First-principles data

Q: What does PET-MAD-S 1.6 (machine-learned potential) give for Ge₃SSeTe (No. 156) (remark: doubtful: it relaxed to a cell whose proportions differ from the given one's by over 8%)?
A: The volume per atom is 24.2 Å³ per atom.

Q: What does HSE06 give for V₂WTiO₈ (No. 6)?
A: The theoretical electronic band gap is 0.00 eV.

Q: What does mBJ give for ordered AgGa₀.₅Al₀.₅O₂ (No. 12) (under 20 GPa pressure) (remark: doubtful)?
A: The hole conductivity effective mass (directional harmonic mean) is 1.290 m₀.

Task: estimate the PBE result for Cu₆CTe (No. 187).
Answer: density of states N(E) averaged over approximately EF ± 0.2 eV 0.192 states/eV per atom

Q: What does SevenNet-l3i5 (machine-learned potential) give for ScY2AlO6 (R3)?
A: The min. optical phonon freq. at Γ (imag. as negative) is 150.8 cm^-1.

Task: estimate the revPBE+D3(BJ) result for AgAlOSe (Pmm2) (at 2 GPa).
Answer: ⟨vF⟩ 4.980 10⁵ m/s

Q: What does r²SCAN give for a two-dimensional (2D) nanosheet of GaTe (biaxial in-plane strain ε = +1.5%)?
A: The EA is 3.78 eV.

Q: What does r²SCAN give for HfSi3C2Ge2 (Pm)?
A: The mass per unit volume is 5.461 g/cc, the average nearest-neighbor distance ⟨dNN⟩ is 2.038 angstrom, the cell parameter a is 5.170 angstrom, the lattice constant b is 3.586 angstrom, the unit cell dimension c is 7.090 angstrom and the angle β between the conventional lattice vectors a and c is 91.83 °.

Task: estimate the PBE result for KScHf₂O₆ (No. 123) (remark: doubtful).
Answer: hole conductivity effective mass (directional harmonic mean) 1.216 m₀

Q: What does PBEsol give for a two-dimensional (2D) nanosheet of Hf₃S₅Se (biaxial in-plane strain ε = +0.75%) (remark: without LO-TO splitting)?
A: The maximum zone-center phonon frequency (no LO-TO splitting) is 315 cm^-1.

Q: What does HSE03 give for ZnGeTi2O6 (R3) (-2% biaxial strain in the (0001) plane)?
A: The theoretical electronic band gap is 1.87 eV.

Q: What does PBEsol give for ScAl₂GaO₆ (No. 146)?
A: The low-frequency dielectric constant is 14.1.

Task: estimate the PBE result for SrMnPt (Pmc21).
Answer: highest spin moment of any atom 3.970 Bohr magnetons

Task: estimate the PBE result for Ba2ZrTiO6 (Pmm2) (at 9 GPa).
Answer: cell parameter a 4.069 angstrom, lattice constant b 8.048 angstrom, unit cell dimension c 4.107 angstrom, mass per unit volume 6.293 g/cc, average nearest-neighbor distance ⟨dNN⟩ 2.127 angstrom and shortest O–X distance (X in the first shell) 1.839 angstrom

Task: estimate the HSE06@PBE result for C₃Sn₃N₈ (No. 174) (under 10 GPa pressure).
Answer: theoretical electronic band gap 1.43 eV

Q: What does PBE give for ordered Sn₀.₁₂₅Si₀.₃₇₅Ge₀.₅ (No. 115) (uniaxial strain ε = +1.6% along [001])?
A: The ⟨ε⊥⟩ is -0.416 %.

Q: What does PBE+U give for K₂CrF₅ (No. 12)?
A: The highest spin moment of any atom is 2.900 Bohr magnetons.

Q: What does HSE06 give for In2GaP3 (P3m1)?
A: The theoretical electronic band gap is 1.07 eV.

Task: estimate the SevenNet-l3i5 (machine-learned potential) result for Fe2CoNi3B6 (Amm2).
Answer: volume per atom 8.1 Å³ per atom

Task: estimate the vdW-DF2 result for SnMgS₂ (No. 187).
Answer: enthalpy of formation -1.00 eV/atom

Task: estimate the PBEsol result for InScO₃ (No. 155).
Answer: enthalpy of formation -2.59 eV/atom

Task: estimate the EDIP (force field) result for Si (Ia-3) (-1% biaxial strain in the (001) plane).
Answer: min. optical phonon freq. at Γ (imag. as negative) 75.52 cm^-1

Q: What does LDA give for AsF₅ (No. 87) (under 1 GPa pressure)?
A: The theoretical electronic band gap is 3.49 eV.

Task: estimate the PBE result for Ge₂SiC (No. 25) (uniaxial strain ε = -2% along [010]).
Answer: cell parameter a 3.212 angstrom, lattice constant b 3.734 angstrom, unit cell dimension c 5.395 angstrom, mass per unit volume 4.757 g/cc, average nearest-neighbor distance ⟨dNN⟩ 2.073 angstrom and shortest Ge–X distance (X in the first shell) 2.105 angstrom

Task: estimate the r²SCAN result for alpha-Ti₃AlC₂.
Answer: cell parameter a 3.069 angstrom, unit cell dimension c 18.63 angstrom, mass per unit volume 4.252 g/cc and average nearest-neighbor distance ⟨dNN⟩ 2.230 angstrom
Experimentally, it has a = 3.07 Å (powder, X-ray diffraction) and a density of 4.2 g/cm³ (312 MAX phase).

Task: estimate the PBEsol result for ScSbO₄ (No. 82).
Answer: K0 8 GPa

Task: estimate the PET-MAD-S 1.6 (machine-learned potential) result for YScN2 (P4/mmm) (remark: without LO-TO splitting).
Answer: maximum zone-center phonon frequency (no LO-TO splitting) 514 cm^-1

Q: What does SevenNet-0 (machine-learned potential) give for TiMoCr₂C₂ (No. 99)?
A: The C44 is 36.68 GPa.

Q: What does PBEsol give for ordered Ga₀.₅Al₀.₅As (No. 156) ((0001) plane strained biaxially by -0.8%)?
A: The cell parameter a is 3.979 angstrom, the unit cell dimension c is 6.626 angstrom, the mass per unit volume is 4.507 g/cc, the average nearest-neighbor distance ⟨dNN⟩ is 2.447 angstrom, the shortest Ga–X distance (X in the first shell) is 2.452 angstrom and the longest Ga bond length in the first coordination shell is 2.468 angstrom.

Q: What does PBE+D4 give for NaInO₂ (No. 166) (remark: doubtful)?
A: The min. optical phonon freq. at Γ (imag. as negative) is 75.60 cm^-1.

Task: estimate the r²SCAN result for ZnFeCr4S8 (F-43m) (remark: not the ground state).
Answer: magnetic moment 1.14 Bohr magnetons per atom

Q: What does PBE give for TlPb (No. 166)?
A: The D(EF) is 0.480 states/eV per atom, the ⟨vF⟩ is 10.89 10⁵ m/s, the isotropic shear modulus μ (Hill approximation) is 8.43 GPa, the Hill Young's modulus EH is 23.34 GPa, the C11 is 48.63 GPa and the C12 is 27.88 GPa.